Formula & Space group & Case & Method & Result & lab value \\
\hline
CeRu2Si2 & I4/mmm & - & PBEsol & lattice parameter a 4.154 Å; length of lattice vector c 9.592 Å; theoretical density 7.993 g/cm3; average nearest-neighbour interatomic distance 2.530 Å & a = 4.192, c = 9.78 Å (ThCr2Si2 type) \\
PbNdZnTaO6 & F-43m & at 20 GPa & PBE & lattice parameter a 7.790 Å; theoretical density 9.746 g/cm3; average nearest-neighbour interatomic distance 2.103 Å; minimum first-shell coordination distance d_min of O 1.937 Å; longest O bond length in the first coordination shell 1.958 Å; relative change in volume ΔV/V0 -9.922 % & - \\
MgZrCSe & P3m1 & - & PBE & lattice parameter a 3.955 Å; length of lattice vector c 6.581 Å; theoretical density 3.846 g/cm3; average nearest-neighbour interatomic distance 2.216 Å & - \\
Nb2MoO6 & P42/mnm & - & r2SCAN & lattice parameter a 4.923 Å; length of lattice vector c 8.583 Å; theoretical density 6.032 g/cm3; average nearest-neighbour interatomic distance 2.016 Å & - \\
MgZnSe2 & Cm & - & r2SCAN & lattice parameter a 7.118 Å; unit cell dimension b 12.32 Å; length of lattice vector c 6.694 Å; theoretical density 4.203 g/cm3; average nearest-neighbour interatomic distance 2.484 Å; angle β between the conventional lattice vectors a and c 90.01 ° & - \\
LiGaS2 & R3m & - & PBE & lattice parameter a 3.824 Å; length of lattice vector c 19.45 Å; theoretical density 2.847 g/cm3; average nearest-neighbour interatomic distance 2.269 Å & LiGaS2 (Pna21): density 2.94 g/cm³ (calculated X-ray density) \\
LaNiSi & I4_1md & - & r2SCAN & lattice parameter a 4.188 Å; length of lattice vector c 13.95 Å; theoretical density 6.126 g/cm3; average nearest-neighbour interatomic distance 2.597 Å; minimum first-shell coordination distance d_min of Si 2.364 Å; longest Si bond length in the first coordination shell 2.376 Å & a = 4.18, c = 14.078 Å (powder XRD) \\
Ta2Mo2O11 & R-3m & +1.5% uniaxial strain along [11-20] & PBE+D3(BJ) & lattice parameter a 5.675 Å; length of lattice vector c 25.08 Å; theoretical density 5.145 g/cm3; average nearest-neighbour interatomic distance 1.815 Å; minimum first-shell coordination distance d_min of Ta 1.919 Å; longest Ta bond length in the first coordination shell 2.055 Å & unstrained Ta2Mo2O11 (R-3m): a = 5.625, c = 25.151 Å (296 K, powder X-ray diffraction) \\
Pd2GeSi & P21/m & +0.75% uniaxial strain along [010] & PBE & lattice parameter a 5.721 Å; unit cell dimension b 3.530 Å; length of lattice vector c 6.281 Å; theoretical density 8.210 g/cm3; average nearest-neighbour interatomic distance 2.477 Å; minimum first-shell coordination distance d_min of Pd 2.444 Å & - \\
Ru2Cu3 & R-3m & -1.5% biaxial strain in the (0001) plane & PBEsol & lattice parameter a 2.586 Å; length of lattice vector c 31.62 Å; theoretical density 10.68 g/cm3; average nearest-neighbour interatomic distance 2.539 Å; minimum first-shell coordination distance d_min of Ru 2.572 Å; longest Ru bond length in the first coordination shell 2.656 Å & - \\
α-CoSO4 & - & at 1.5 GPa & PBE & lattice parameter a 5.232 Å; unit cell dimension b 7.926 Å; length of lattice vector c 6.583 Å; theoretical density 3.771 g/cm3; average nearest-neighbour interatomic distance 1.577 Å; minimum first-shell coordination distance d_min of O 1.479 Å & CoSO4 (Cmcm): a = 5.198 Å (298 K, powder X-ray diffraction, on the paper's own axes); CoSO4 (α, Cmcm) at ambient pressure: density 3.86 g/cm³ (298 K, crystallographic) \\
HfZrSi2O8 & I-4m2 & -3% biaxial strain in the (001) plane & PBEsol & lattice parameter a 6.392 Å; length of lattice vector c 6.105 Å; theoretical density 6.043 g/cm3; average nearest-neighbour interatomic distance 1.693 Å; minimum first-shell coordination distance d_min of Si 1.621 Å; longest Si bond length in the first coordination shell 1.622 Å & - \\
AgMnMoO4 & Imma & - & PBE+U & lattice parameter a 6.362 Å; unit cell dimension b 6.694 Å; length of lattice vector c 8.964 Å & - \\
Ga5AlP4As2 & Cm & -3% biaxial strain in the (100) plane & PBEsol & lattice parameter a 17.39 Å; unit cell dimension b 3.783 Å; length of lattice vector c 7.569 Å; theoretical density 4.437 g/cm3; average nearest-neighbour interatomic distance 2.346 Å; minimum first-shell coordination distance d_min of As 2.402 Å & - \\
Ba4InNbO8 & C2/m & at 3 GPa & r2SCAN & lattice parameter a 13.95 Å; unit cell dimension b 4.110 Å; length of lattice vector c 8.284 Å; theoretical density 6.485 g/cm3; average nearest-neighbour interatomic distance 2.203 Å; minimum first-shell coordination distance d_min of In 2.055 Å & - \\
paraelectric LiNbO3 & R-3c & - & PBEsol & lattice parameter a 5.184 Å; length of lattice vector c 13.64 Å; theoretical density 4.642 g/cm3; average nearest-neighbour interatomic distance 1.972 Å; minimum first-shell coordination distance d_min of Nb 1.979 Å; longest Nb bond length in the first coordination shell 1.979 Å & a = 5.138, c = 13.499 Å (diffraction); LiNbO3 (point group 3m, R3c): density 4.7 g/cm³ (single crystal) \\
CoPt3Ni4Si8 & Cm & - & PBEsol & lattice parameter a 10.52 Å; unit cell dimension b 6.829 Å; length of lattice vector c 5.764 Å; theoretical density 8.854 g/cm3; average nearest-neighbour interatomic distance 2.302 Å; angle β between the conventional lattice vectors a and c 90.41 ° & - \\
MgNi2P & Pnma & - & PBE & lattice parameter a 6.442 Å; unit cell dimension b 6.346 Å; length of lattice vector c 5.010 Å & a = 6.477, b = 6.364, c = 5.001 Å (Guinier X-ray powder diffraction, on the paper's own axes) \\
hcp Ru & - & at 5 GPa & PBEsol & lattice parameter a 2.679 Å; length of lattice vector c 4.225 Å; theoretical density 12.78 g/cm3; average nearest-neighbour interatomic distance 2.618 Å; minimum first-shell coordination distance d_min of Ru 2.618 Å; longest Ru bond length in the first coordination shell 2.679 Å & Ru (P63/mmc) at ambient pressure: density 12.2 g/cm³ (at STP); Ru (hexagonal close-packed, P63/mmc) at ambient pressure: a = 2.706 Å \\
CuO & P4_2/mmc & - & PBEsol & lattice parameter a 2.897 Å; length of lattice vector c 5.103 Å; theoretical density 6.167 g/cm3; average nearest-neighbour interatomic distance 1.930 Å & CuO (tenorite, C2/c): density 6.4 g/cm³ \\
Ba2FeAlO5 & Imma & - & PBE+U & lattice parameter a 5.764 Å; unit cell dimension b 15.33 Å; length of lattice vector c 5.949 Å & - \\
CuGaO2 & Pna21 & -1.5% biaxial strain in the (100) plane & PBEsol & lattice parameter a 5.442 Å; unit cell dimension b 6.348 Å; length of lattice vector c 5.342 Å; theoretical density 5.948 g/cm3; average nearest-neighbour interatomic distance 1.872 Å; minimum first-shell coordination distance d_min of O 1.850 Å & CuGaO2 (Pna21): a = 5.46, b = 6.61, c = 5.274 Å (293 K, diffraction, on the paper's own axes); unstrained CuGaO2 (R-3m): density 6.034 g/cm³ (X-ray) \\
Si3CSn2 & P3m1 & +4.5% biaxial strain in the (0001) plane & r2SCAN & lattice parameter a 4.053 Å; length of lattice vector c 9.493 Å; theoretical density 4.103 g/cm3; average nearest-neighbour interatomic distance 2.241 Å; minimum first-shell coordination distance d_min of C 1.894 Å; longest C bond length in the first coordination shell 1.894 Å & - \\
Ag2CuSn & Pmm2 & - & PBEsol & lattice parameter a 4.617 Å; unit cell dimension b 5.849 Å; length of lattice vector c 4.981 Å; theoretical density 9.826 g/cm3; average nearest-neighbour interatomic distance 2.820 Å; minimum first-shell coordination distance d_min of Cu 2.822 Å & - \\